| compound | space group | system | experiment | functional | average volume per atom [Å³ per atom] |
|---|---|---|---|---|---|
| HfPtNiZn | F-43m, No. 216 | ε_biax = +2% in the (111) plane | - | DFT-LDA | 15 |
| GeS2 | Pnnm | - | GeS2 (I-42d): volume 22.88 Å³/atom (diffraction) | PET-MAD-S 1.6 (machine-learned potential) | 22 |
| BeZn2 | I4/mmm | - | - | DFT (PBEsol) | 12 |
| MgHf2Au3 | P4/mmm | at 10 GPa | - | revTPSS | 17 |
| CO2 | Pna21, No. 33 | - | CO2 (Pa-3): volume 14.82 Å³/atom (150 K, diffraction) | DFT (r2SCAN) | 8 |
| Mg2B | P-3m1, No. 164 | - | - | SCAN+rVV10 | 16 |
| PtPdSe4 | C2/m | -1.5% biaxial strain in the (100) plane | - | r2SCAN+D3(BJ) | 20 |
| r-BN | - | 4.5 GPa | BN (F-43m) at ambient pressure: volume 5.91 Å³/atom (diffraction) | rev-vdW-DF2 | 8 |
| RbCl3 | R-3m, No. 166 | - | - | DFT-LDA | 39 |
| Sc3Ga | Pm-3m, No. 221 | - | - | mBEEF | 21 |
| Sr4Zn | Pm-3m, No. 221 | - | - | PET-OMat-S (machine-learned potential) | 49 |
| SrCa3Pb6Ga2 | R3m, No. 160 | - | - | DFT-LDA | 28 |
| SnHfGe2O7 | C2, No. 5 | - | - | DFT (PBEsol) | 14 |
| Rb2CdF2Cl2 | I4/mmm | - | - | SevenNet-0 (machine-learned potential) | 25 |
| Ti3MoCN3 | Pmm2, No. 25 | - | - | SevenNet-l3i5 (machine-learned potential) | 10 |
| SrGaAs | P3m1 | - | - | PET-OMAD-S (machine-learned potential) | 25 |
| Sr2ZnBi2 | Cmc21, No. 36 | - | - | hybrid DFT (HSE06) | 34 |
| K3YV2O8 | P-3m1 | - | volume 16.37 Å³/atom (293 K, diffraction) | DFT (PBEsol) | 16 |
| KNaZn2P2 | P-3m1, No. 164 | - | - | DFT (r2SCAN) | 22 |
| Cu2HgO3 | R-3m, No. 166 | - | - | DFT-LDA | 11 |
| Ag2ZnSnS4 | I-42m | -0.5% biaxial strain in the (110) plane | - | vdW-DF3-opt1 | 22 |
| SrSnSO6 | P312, No. 149 | - | - | DFT (r2SCAN) | 13 |
| Na2BaSiSe4 | I-42m, No. 121 | - | - | DFT (PBEsol) | 27 |
| Pt7Ni | Fm-3m, No. 225 | - | - | PET-OMat-S (machine-learned potential) | 15 |